double perovskite strontium aluminum tantalate was studied in DFT-r2SCAN, where its volume equals 12 Å³ per atom.

Within DFT-HSE06, BaPbAl₄Se₄Te₄ (C222, #21) is found to have a formation energy of -1.0 eV per atom.

Within DFT (LDA), CaAsP₂ (P1̄, #2) is found to have a computed smallest direct gap of 0.762 eV.

Ag₅Pd₅Sn₂ (Pmm2, #25) (Pmm2 ordering, 58% unlike pairs) was studied in DFT-r2SCAN, where its density of states within about 0.4 eV of the Fermi level equals 0.342 states/eV per atom and its energy relative to the Pmmm order with 67% unlike pairs equals 0.146 meV/atom.

LuAlCl₆ (C2, #5) was studied in r²SCAN+D3(BJ), where its computed band gap equals 5.3 eV.

Within DFT-PBEsol, TaMoCo₄Al₂ (P4/mmm, #123) ((001) biaxial strain, ε = -0.75%) is found to have a computed band gap of 0.0 eV.

Within PBEsol+DMFT, NiVO4 (Imma) (+1.2% biaxial strain in the (001) plane) is found to have a largest lasting moment of a d shell in the paramagnet of 0.924 μB, a largest instantaneous moment of a d shell of 1.424 μB and a mass enhancement of the quasiparticles of 4.008.

Ag₂GeSiTe₄ (C2, #5) was studied in DFT-PBEsol, where its volume equals 31 Å³ per atom.

Cd₃ZnS₂Te₂ (R3m, #160) ((0001) biaxial strain, ε = +0.5%) was studied in DFT-r2SCAN, where its computed band gap equals 0.6 eV.

ilmenite CdSnO3 (R-3) (-2.4% uniaxial strain along [1-100]) was studied in GW (G0W0@HSE06), where its computed band gap equals 3.1 eV. In the lab, unstrained CdSnO3 (ilmenite, R-3) shows a band gap of 3.07 eV.

Within DFT-r2SCAN, YAgSi (P6₃/mmc, #194) is found to have a lowest optical phonon at the zone centre (negative if imaginary) of -85.23 cm⁻¹.

Cs₂WF₅ (P4/mmm, #123) was studied in PET-OMat-S (machine-learned potential), where its bulk modulus equals 19 GPa.

Au3Mg (I4/mmm) (-1% uniaxial strain along [001]) was studied in DFT-r2SCAN, where its volume equals 17 Å³ per atom. As measured, unstrained Au3Mg (Cmcm) has a volume of 16.92 Å³/atom (diffraction).

TiPt₂Al₄ (R3̄m, #166) ((112̄0) biaxial strain, ε = -0.75%) was studied in SevenNet-l3i5 (machine-learned potential), where its volume equals 16 Å³ per atom.

GeH₃Br (Cmc2₁, #36) was studied in MACE-MPA-0+D3(BJ) (machine-learned potential) (remark: doubtful: it relaxed to a cell whose proportions differ from the given one's by over 8%), where its formation energy equals -0.3 eV per atom.

AlRhH₆ (R3̄m, #166) was studied in DFT-PBEsol, where its lowest optical phonon at the zone centre (negative if imaginary) equals -1044 cm⁻¹.

Within MACE-MPA-0 (machine-learned potential), MnAlSi (Pnma, #62) is found to have a shear modulus (Hill average) of 105.7 GPa, a Young's modulus (Hill average) of 260.9 GPa, a Poisson's ratio (Hill average) of 0.235, a longitudinal speed of sound in a polycrystal of 7.715 km/s, a transverse speed of sound in a polycrystal of 4.541 km/s and an elastic Debye temperature of 656.6 K.

Within DFT-PBEsol, Hg₂Cd₃S₃Te₂ (R3m, #160) is found to have a shear modulus (Hill average) of 14.51 GPa, a Young's modulus (Hill average) of 39.70 GPa, an elastic constant C11 of 73.88 GPa, an elastic constant C12 of 39.15 GPa, an elastic constant C13 of 35.67 GPa and an elastic constant C33 of 83.11 GPa.

La₂PAs (P4/mmm, #123) was studied in DFT-PBEsol, where its formation energy equals -1.5 eV per atom.

Within MACE-MPA-0 (machine-learned potential), LuScSi (I4/mmm) is found to have a formation energy of -0.6 eV per atom.

Within DFT-HSE06, Cd₄MnPd₅ (P4/mmm, #123) (ferromagnetically ordered) is found to have a volume of 17 Å³ per atom.

Within HSE12s, TaPtNi₂ (P4/mmm, #123) is found to have a computed band gap of 0.0 eV.

Within optPBE-vdW, B20 CoGe (P213) is found to have a formation energy of -0.1 eV per atom.

KSmO2 (R-3m) was studied in DFT-PBEsol, where its density equals 5.548 g/cm³, its mean distance to the nearest neighbour equals 2.457 Å, its lattice constant a equals 3.532 Å, its lattice constant c equals 18.40 Å and its mean distance from the K site to its 6 nearest neighbours equals 2.796 Å. Measurements on KSmO2 (R-3m) find a density of 5.45 g/cm³ (α-NaFeO2 type, X-ray density) and a = 3.55, c = 18.55 Å (α-NaFeO2 type, X-ray powder diffraction).

Within DFT-r2SCAN, NiAs-type AlP (P63/mmc) (-2.25% biaxial strain in the (11-20) plane) is found to have a density of states within about 0.2 eV of the Fermi level of 0.097 states/eV per atom, an energy relative to the unstrained cell of 12.19 meV/atom and a mean in-plane stress, positive in tension of -5.484 GPa.

chalcopyrite copper gallium diselenide (under +3.6% shear between [110] and [001]) was studied in r²SCAN0, where its computed band gap equals 2.2 eV. In the lab, unstrained CuGaSe2 (chalcopyrite, I-42d) shows a band gap of 1.73 eV (low temperature).

Within GLLB-SC, baddeleyite-type titanium dioxide (P2₁/c, #14) (under uniaxial strain of +2% in the [010] direction) is found to have an electron effective mass of 2.01 electron masses. As measured, unstrained TiO2 (anatase, I41/amd) has an electron mass of 1 m_e (approximate).

TiV2CrN4 (R3m) (on the lattice of TiNb2CrN4) was studied in DFT-PBEsol (remark: doubtful), where its mean distance to the nearest neighbour equals 2.093 Å and its mean distance from the V site to its 6 nearest neighbours equals 2.133 Å.

Within SevenNet-0 (machine-learned potential), Fe₂Ge₄SeTe₅ (C2/m, #12) is found to have a shear modulus (Hill average) of 28.48 GPa, a Young's modulus (Hill average) of 72.67 GPa, a Poisson's ratio (Hill average) of 0.276, a longitudinal speed of sound in a polycrystal of 3.687 km/s, a transverse speed of sound in a polycrystal of 2.052 km/s and an elastic Debye temperature of 239.6 K.

Within PET-OMat-S (machine-learned potential), NaNbS2 (P-6m2) (-2% biaxial strain in the (0001) plane) is found to have an energy relative to the unstrained cell of 8.565 meV/atom and a mean in-plane stress, positive in tension of -3.890 GPa.

Within vdW-DF-cx, NpIr2Si2 (P4/nmm) (+1.5% uniaxial strain along [001]) (remark: not the ground state) is found to have a magnetic moment of 0.7 μB per atom.

Within DFT-r2SCAN, Sc₂S (P6₃mc, #186) (pressurized to 3 GPa) is found to have a density of states within about 0.2 eV of the Fermi level of 0.856 states/eV per atom.